Simulation summary

WMo [Cmmm] by SCAN → volume per atom 15.6 A^3/atom
NiZnGa₂ [P3̄m1, #164] by GGA-PBEsol → D(EF) 0.498 states/eV per atom, mean Fermi velocity ⟨vF⟩ 8.056 10⁵ m/s
LiCo₄PBi₂ [P4/mmm, #123] by GGA-PBE (remark: doubtful) → net spin moment 0.01 Bohr magnetons per atom
Ba₂ZrSnO₆ [Fm3̄m, #225], with the lattice vectors of Ba₂TiSnO₆ by GGA-PBE → average electron effective mass 1.16 m0
Ge2STe [R3m], +1% biaxial strain in the (10-10) plane by GGA-PBEsol → c lattice constant 19.90 angstrom, ρ 5.574 g/cm^3, average nearest-neighbor distance 2.673 angstrom, shortest Ge–neighbor distance in the first coordination shell 2.558 angstrom, maximum first-shell bond length around germanium 2.907 angstrom, εzz (z normal to the (101̄0) plane) -0.640 %
VOF₃ [Pnc2, #30] by HSEsol → calculated electronic band gap 3.49 eV
Ca₄SnBi [P4mm, #99] by r²SCAN → D(E) averaged from about 0.2 eV below to about 0.2 eV above EF 0.692 states/eV per atom
Co2SiO4 [Fd-3m], +2.4% biaxial strain in the (110) plane, other dimensions held by GGA-PBEsol (remark: doubtful) → strain energy Es 15.84 meV/atom
LiPd2Mg [Fm-3m] by r²SCAN → volume per atom 14.5 A^3/atom
ordered Ba₀.₅Ca₀.₅F₂ [P4/mmm, #123], (001)-plane biaxial strain: +2% by GGA-PBE (remark: doubtful) → hole effective mass (harmonic mean over directions) 2.651 m0
AlPO₄ [I4̄, #82], (001)-plane biaxial strain: -2% by GGA-PBEsol → calculated smallest direct gap 5.827 eV
4H-SiC, initial space group P63mc by GGA-PBEsol → ΔHf -0.27 eV/atom; vs experimental value: formation enthalpy = -66.6 kJ/mol (4H)
ordered TiVSi₁.₅Ge₀.₅ [Pm, #6], +2.4% strain along [100], no Poisson relaxation by r²SCAN → average nearest-neighbor distance 2.482 angstrom, shortest Ti–neighbor distance in the first coordination shell 2.538 angstrom, maximum first-shell bond length around titanium 2.834 angstrom
Na₂InCrO₄ [C2/m, #12], (001)-plane biaxial strain: +1.5% by r²SCAN → largest single-site spin moment (m_max) 2.925 μ_B
ordered Ga₀.₈Al₀.₂P₀.₂As₀.₈ [Cm, #8], (001)-plane biaxial strain: +2.25% by GGA-PBEsol → average electron effective mass 0.05 m0
W₃NbS₈ [P6̄m2, #187], (0001)-plane biaxial strain: -1.5% by PBE+D3(BJ) → strain energy Es 7.601 meV/atom, mean in-plane stress (negative in compression) -4.562 GPa
Fe₂PtNi₅ [P4/mmm, #123], uniaxial strain ∥ [001]: -0.5% by GGA-PBEsol → D(E) averaged from about 0.2 eV below to about 0.2 eV above EF 0.807 states/eV per atom, spin polarisation near the Fermi level -60.35 %, largest single-site spin moment (m_max) 2.919 μ_B, strain energy Es 0.177 meV/atom, uniaxial stress σ (positive in tension) -0.892 GPa
Sb₂Se₂Te [R3̄m, #166], uniaxial strain ∥ [11̄00]: -1% by PBE+D3(BJ) → volume per atom 27.8 A^3/atom; vs experimental value: unstrained Sb2Se2Te (R3m): volume = 28.79 Å³/atom (diffraction)
ordered TiGa₀.₅Al₀.₅ [Pmmm, #47], (001)-plane biaxial strain: -2% by LAK → calculated electronic band gap 0.00 eV
ordered Mg₀.₆Zn₀.₄O [R3̄m, #166], uniaxial strain ∥ [0001]: +3% by rigid-ion Morse (force field) → strain energy Es 7.293 meV/atom, uniaxial stress σ (positive in tension) 8.457 GPa
Sn₂GeSe₃ [P3̄m1, #164] by HSE06@PBE (remark: doubtful: the step to a band edge, which was taken from another method's bands, may not hold here) → calculated electronic band gap 0.00 eV
C15 TaCo₂ [Fd3̄m, #227] by r²SCAN → net spin moment 1.03 Bohr magnetons per atom
MgTiGeO₅ [Amm2, #38], (100)-plane biaxial strain: +1.5% by GGA-PBEsol → calculated smallest direct gap 2.724 eV
Co₂PtPd [P4mm, #99], (110)-plane biaxial strain: -3.6% by GGA-PBE → net spin moment 1.11 Bohr magnetons per atom
V4InO10 [C2/m] by PBE+U → net spin moment 0.07 Bohr magnetons per atom
ScAlO₃ [C2/m, #12], (001)-plane biaxial strain: -1.6% by GGA-PBEsol → volume per atom 11.0 A^3/atom; vs experimental value: unstrained ScAlO3 (Pnma): volume = 9.30 Å³/atom (diffraction)
Li₇Cu₂N₃ [R3̄m, #166] by MACE-MPA-0+D3(BJ) (machine-learned potential) → lowest zone-centre optic mode frequency (negative when imaginary) -201.1 cm-1
cubic BaZrO3 [Pm-3m] by GGA-PBEsol → bulk elastic modulus 163 GPa
Sn4Ge7Si [P3m1] by PET-OMAD-S (machine-learned potential) → Hill shear modulus 24.51 GPa, isotropic Young's modulus in the Voigt–Reuss–Hill (VRH) scheme 63.79 GPa, C11 86.34 GPa, C12 36.48 GPa, C13 32.07 GPa, C33 109.3 GPa
ferroelectric LiNbO₃ [R3c, #161] by GGA-PBEsol (remark: doubtful: it includes the strain energy of another functional's geometry) → ΔHf -2.64 eV/atom; vs experimental value: formation enthalpy = -1338 kJ/mol
ordered Si₀.₂₅Ge₀.₇₅O₂ [C2, #5] by GGA-PBE → volume per atom 15.4 A^3/atom
zinc-blende GeC [F4̄3m, #216], uniaxial strain ∥ [111]: +3.6% by GGA-PBE → unit-cell edge length a 4.654 angstrom, ρ 5.583 g/cm^3, average nearest-neighbor distance 2.003 angstrom, shortest C–neighbor distance in the first coordination shell 2.003 angstrom, maximum first-shell bond length around carbon 2.052 angstrom, mean transverse normal strain -0.307 %